r2SCAN gives Ca1 Fe2 Ge2 (100) (space group No. 12) a surface energy of 1.16 J/m².

r2SCAN predicts that In2 O5 Ru1 (space group No. 9) has a formation energy of -1.52 eV per atom.

r2SCAN+U predicts that F7 Ni2 Y1 (space group No. 98) has a net magnetic moment of 0.00 μB per atom.

an independent-particle absorption spectrum (r2SCAN, shifted to HSE06's gap) predicts that Al2VO4 (space group I-42d) (gap: HSE06, wavelength: 589, thickness: 500) has a calculated height of the onset of absorption above the band gap of 0.96 eV, a refractive index at 589 nm of 1.97 and a birefringence at 589 nm of 0.017.

r2SCAN+U gives Cu1 O4 Rh2 (space group No. 62) a bulk modulus of 214 GPa.

r2SCAN predicts that SrCaHf2O6 (space group Pmn21) has a net magnetic moment of 0.00 μB per atom.

Measurements on Ga2 Mg1 (phase not stated) find a formation enthalpy of -27.72 kJ/mol (derived from measured fusion and liquid mixing enthalpies, fusion and mixing calorimetry). r2SCAN predicts that Ga2 Mg1 (space group No. 71) (no spin) has a formation energy of -0.04 eV per atom.

r2SCAN+rVV10 gives Cl1 Ir1 La1 (space group No. 166) a volume of 26.0 Å³ per atom.

r2SCAN predicts that Co1 Si2 Y1 (space group No. 63) has a shear modulus of 66 GPa and a Young's modulus of 169 GPa.

RPBE gives MnP-type PtGe (pH: 0) a potential at which H adsorbs in RPBE of -0.21 V and an electrosorption valency of H in RPBE of 1.

Experimentally, YNbO4 (C2/c) has a band gap of 4.4 eV (transmittance). Experimentally, YNbO4 (monoclinic fergusonite, C2/c) has a band gap of 4.55 eV (powder, UV-vis diffuse reflectance). HSE06 predicts that YNbO4 (space group I41/amd) has a calculated least direct gap of 5.69 eV and a calculated band gap with spin-orbit coupling of 5.66 eV.

r2SCAN+rVV10 predicts that Ag1 Sb1 Te3 (space group No. 166) has a volume of 28.9 Å³ per atom.

HSE06 predicts that Ag6 Cu2 F32 K5 Tb1 (space group No. 3) (remark: 4f levels left out) has a calculated least direct gap of 3.74 eV.

r2SCAN+rVV10 gives In2 O4 Sn1 (space group No. 90) a net magnetic moment of 0.00 μB per atom.

r2SCAN+rVV10 gives Cu4 I2 O1 (space group No. 111) a formation energy of -0.21 eV per atom.

r2SCAN+DMFT at 600 K with a fixed double counting, paramagnetic predicts that Al2 Fe1 Rh1 (space group No. 123) has a paramagnet's gap by DMFT of 0.0 eV, a largest instantaneous local moment along one axis by DMFT of 1.68 μB and a paramagnet's largest lasting local moment along one axis by DMFT of 0.50 μB.